Compound & Space group & Functional & Remark & Result & experiment \\
\hline
forsterite (Mg₂O₄Si) & - & BEEF-vdW & - & C33 298 GPa; C44 75.6 GPa; C66 62.1 GPa & - \\
α-Li2IrO3 & C2/m & LAK & in its own antiferromagnetic order & magnetic moment per atom 0.00 μB per atom & - \\
Mn₃Sn & P6₃/mmc, hexagonal & revPBE+D3 & - & C33 256 GPa; C44 41.0 GPa; C66 77.8 GPa & C33 165.3 GPa (hexagonal kagome, antiferromagnetic, single crystal, 300 K, resonant ultrasound spectroscopy), C44 52 GPa (hexagonal kagome, antiferromagnetic, single crystal, 300 K, resonant ultrasound spectroscopy), C66 50.8 GPa (hexagonal kagome, antiferromagnetic, single crystal, 300 K, resonant ultrasound spectroscopy) \\
diamond cubic Sn & - & SCAN & the same as without the splitting, since it has no polar mode & maximum Gamma-point phonon wavenumber with the LO-TO correction 182 1/cm & zone-centre LO phonon 200 cm⁻¹ (298 K, semiconducting form) \\